V5Ru4Pt (P4/mmm, tetragonal), with the lattice vectors of V5Ru4Co; r2SCAN; reflectance at 589 nm: 58.14 %; refractive index at 589 nm: 3.833; extinction coefficient at 589 nm: 3.643; refractive index at 193 nm: 1.026; extinction coefficient at 193 nm: 2.873
Cs2CoF5 (P4/mmm, tetragonal); r2SCAN; density of states within about 0.4 eV of the Fermi level: 0.354 states/eV per atom; largest spin moment on one atom: 3.145 μB
Cr3Fe2Pt (P3m1, trigonal); MACE-MPA-0 (machine-learned potential); lowest optical phonon at the zone centre (negative if imaginary): -78.40 cm⁻¹
ordered AgAl0.5Ga0.5S0.5Se1.5 (P1, triclinic); PBEsol; volume: 23.2 Å³ per atom
beta-chromium heminitride; r2SCAN; volume: 9.5 Å³ per atom [experiment: volume 9.97 Å³/atom (diffraction)]
TaCoPtAl5 (Pmm2, orthorhombic); EAM (force field) (remark: doubtful: it relaxed to a cell whose proportions differ from the given one's by over 8%); shear modulus (Hill average): 34.90 GPa; Young's modulus (Hill average): 95.86 GPa; Poisson's ratio (Hill average): 0.374; longitudinal speed of sound in a polycrystal: 4.756 km/s; transverse speed of sound in a polycrystal: 2.137 km/s; elastic Debye temperature: 287.9 K
SrPdAgAsSb (P4/nmm, tetragonal); MS-B86bl; formation energy: -0.63 eV per atom
half-Heusler TiCoAs (F-43m); SCAN; mean electron effective mass: 2.54 electron masses
Ta3GaC2 (P6_3/mmc, hexagonal); PET-OMAD-S (machine-learned potential); lowest optical phonon at the zone centre (negative if imaginary): 46.94 cm⁻¹
elemental gallium (R-3m, rhombohedral); HSE06; volume: 18.5 Å³ per atom [experiment: Ga (Cmcm): volume 18.63 Å³/atom (220 K, diffraction)]
Na2CdSiSeS3 (P2, monoclinic); PET-OMat-S (machine-learned potential); formation energy: -0.86 eV per atom
RuRh8 (I4/mmm, tetragonal), under biaxial strain of +2% in the (001) plane; r2SCAN (remark: doubtful); energy relative to the unstrained cell: 15.12 meV/atom
In3GaAl2As6 (Cm, monoclinic); HSE06; shortest distance from Ga to its first shell of neighbours: 2.449 Å; longest distance from Ga to its first shell of neighbours: 2.496 Å
W3S2Se2Te2 (P3m1, trigonal), under biaxial strain of -1% in the (0001) plane; HSE12s (remark: doubtful: the gap is so narrow that the bands may be crossed or inverted); calculated band gap: 0.12 eV
PtSSe (I2_12_12_1, orthorhombic), with the lattice vectors of SnSSe; optB88-vdW (remark: doubtful: it relaxed to a cell whose proportions differ from the given one's by over 8%); density of states within about 0.2 eV of the Fermi level: 0.986 states/eV per atom
CoNi7Si2Ge2 (Pm); r2SCAN; volume: 11.1 Å³ per atom
Zn4PbGeO8 (C2/m, monoclinic); r2SCAN; mean electron effective mass: 0.23 electron masses
BaSrCo4P8 (P4/mmm), +2% biaxial strain in the (001) plane; r2SCAN; lattice constant a: 6.710 Å; lattice constant c: 5.353 Å; density: 4.882 g/cm³; mean distance to the nearest neighbour: 2.314 Å; shortest distance from Co to its first shell of neighbours: 2.172 Å; longest distance from Co to its first shell of neighbours: 2.186 Å
YInC3N6 (Cm, monoclinic); HSE06+BSE; binding energy of the lowest direct exciton: 0.669 eV
PbSnSe2 (P2_1/m, monoclinic), with the lattice vectors of PbSnS2; rev-vdW-DF2 (remark: doubtful: the gap is so narrow that the bands may be crossed or inverted); calculated smallest direct gap: 0.353 eV
K2NaSmCl6 (Fm-3m, cubic); SCAN+rVV10; formation energy: -2.24 eV per atom
ordered InAs0.4Sb0.6 (R3m, rhombohedral); PET-MAD-S 1.6 (machine-learned potential); shear modulus (Hill average): 21.30 GPa; Young's modulus (Hill average): 55.58 GPa; elastic constant C11: 80.00 GPa; elastic constant C12: 32.15 GPa; elastic constant C13: 29.09 GPa; elastic constant C33: 87.11 GPa
ordered In0.5Sc0.5N (P3m1, trigonal); PBEsol; mean electron effective mass: 0.14 electron masses
Rh2O3(II)-type Fe2O3 (Pbcn); rigid-ion Morse (force field); volume: 9.2 Å³ per atom [experiment: Fe2O3 (R-3c): volume 10.09 Å³/atom (diffraction)]
Al6N5Sb (R3); PBEsol (remark: doubtful); static dielectric constant: 14.3
FeCoNi6 (Cmcm, orthorhombic); MACE-MPA-0 (machine-learned potential); volume: 11.1 Å³ per atom
ordered Sn0.25Ge0.75Se0.75Te0.25 (Amm2, orthorhombic), under biaxial strain of +2% in the (100) plane; HSE06+BSE; median energy of the optical transitions: 1.852 eV
TaW4Cr4 (I4/mmm, tetragonal); PBEsol; formation energy: 0.04 eV per atom
LaGd3Cd12 (P-6m2); r2SCAN; volume: 24.2 Å³ per atom
orthorhombic CaZrO3 (Pnma); DD-r²SCANH; calculated band gap: 6.48 eV
CuZrP2 (P4/nmm, tetragonal), at a pressure of 1.5 GPa; PET-OMat-S (machine-learned potential); volume: 14.9 Å³ per atom
PbHg4S3Se2 (C2/m, monoclinic), with the lattice vectors of PbCd4S3Se2; HSE06; calculated band gap: 0.00 eV